DFT results

| compound | symmetry | system | experiment | method | remark | result |
|---|---|---|---|---|---|---|
| ordered Hf0.5Zr0.5N | P4/mmm | - | - | PET-OMAD-S (machine-learned potential) | - | shear modulus (Hill average) 145.6 GPa; Young's modulus (Hill average) 366.9 GPa; energy of mixing from HfN and ZrN in the Fm-3m structure -0.835 meV/atom; Poisson's ratio (Hill average) 0.260; longitudinal speed of sound in a polycrystal 6.483 km/s; transverse speed of sound in a polycrystal 3.691 km/s |
| Bi3Sr | - | (111)-oriented film, roughly 12 angstroms thick | - | PBEsol | - | lattice constant a 7.052 Å; mean distance to the nearest neighbour 3.384 Å; height between the outermost atoms 8.596 Å |
| CuBaP | P63/mmc | neutral vacancy on the Ba sublattice (VBa), supercell of 24 atoms | - | LDA | - | mean outward shift of the defect site's first shell of neighbours -0.016 Å; largest shift of a host atom 0.059 Å |
| RuScCa2O6 | R-3 | - | - | PBE | - | net magnetic moment 0.3 μB/atom |
| Sb3Ga3Se6Te2S | - | sheet | - | PBE | doubtful: the gap is so narrow that the bands may be inverted | hole mass (harmonic mean over directions) 0.352 m_e |
| Ga2InSb3 | Imm2 | (100) surface plane, 6.6 Å slab | - | PBEsol | - | mean distance to the nearest neighbour 2.678 Å; distance between the film's outermost nuclei 5.095 Å; shortest distance between two atoms 2.630 Å |
| PtK2Si2 | P-3m1 | (11-20) surface plane, 5.7 Å slab | - | PBE | - | electron affinity 2.6 eV |
| SbI3ClF7 | P1 | - | - | PBEsol+D3 | doubtful: it includes the strain energy of another functional's geometry | energy of mixing from SbI3Cl8 and SbI3F8 in the P-1 structure 24.45 meV/atom |
| Al3GaB2N6 | Cm | neutral vacancy on the B sublattice (VB) (site 2 of 2), supercell of 36 atoms | - | r²SCAN | doubtful: the moment doesn't fit the electron count, so bands are partly filled on this k-mesh | net spin moment of the cell 1.422 μB; largest spin moment on one atom 0.412 μB |
| NiFe | R-3m | - | NiFe (P4/mmm): volume 11.49 Å³/atom (diffraction) | PBEsol | - | volume 11 Å³/atom |
| GaSb-I | - | neutral native Ga interstitial (Ga_{i}), supercell of 32 atoms | - | PBE+D3(BJ) | - | calculated gap between filled and empty levels 0.000 eV |
| TaZr3Hf2N6 | P3m1 | - | - | AM05 | - | density of states within about 0.4 eV of the Fermi level 0.283 states/eV per atom |
| Mg2TiGeO6 | R3 | neutral Mg-on-Ti antisite, 40-atom cell, from the pure elements | - | LDA | doubtful: it includes the strain energy of another functional's geometry | formation energy 7.1 eV |
| TiO2 | Pnma | (010) surface, 7.5 Å film | TiO2 (phase not stated): ionisation energy 7.3 eV | revPBE | - | ionization energy 7.5 eV |
| hexagonal WO3 | P6/mmm | - | WO3 (P21/c): formation enthalpy -195.7 kcal/mol (298 K) | PBE | - | formation energy -2.1 eV/atom |
| ZnCdMg2O4 | P3m1 | neutral vacancy on the Zn sublattice (VZn), supercell of 32 atoms | - | PBEsol | - | mean outward shift of the defect site's first shell of neighbours 0.184 Å; largest shift of a host atom 0.223 Å |
| Si2GeSn | P-4m2 | neutral Sn-on-Si antisite, under +2.4% of biaxial strain in the (001) plane, 32-atom cell, from the pure elements | - | LDA | - | formation energy -0.1 eV |
| WSTe | R3m | sheet, 1 layer | - | LDA | doubtful | electron affinity 3.3 eV |
| Al2Nb3Ti3C4 | P-3m1 | Zn replacing Al (ZnAl), 25% Zn doping | - | PBEsol | - | density of states within about 0.4 eV of the Fermi level 0.369 states/eV per atom |
| alpha-TiNI | - | Br replacing I (BrI), 1 of 8 replaced | - | MACE-MPA-0+D3(BJ) (machine-learned potential) | - | substitution energy -0.5 eV |
| Al3Ni2Rh | C2/m | (001) surface plane, 12.4 Å slab | - | PBEsol | - | density of states within about 0.2 eV of the Fermi level 0.523 states/eV per atom |
| AlPS2Se2 | P-4 | neutral native P interstitial (P_{i}), 24-site supercell, all Δμ = 0 relative to the elemental phases | - | PBEsol+D3 | doubtful: it includes the strain energy of another functional's geometry | formation energy 1.1 eV |
| SnCdCu2O4 | P312 | - | - | PBE+rVV10L+U | doubtful | density of states within about 0.4 eV of the Fermi level 0.134 states/eV per atom |
| ZnCdMgO3 | P3m1 | (11-20) surface plane, 9.4 Å slab | - | PBE | - | electron affinity 4.3 eV |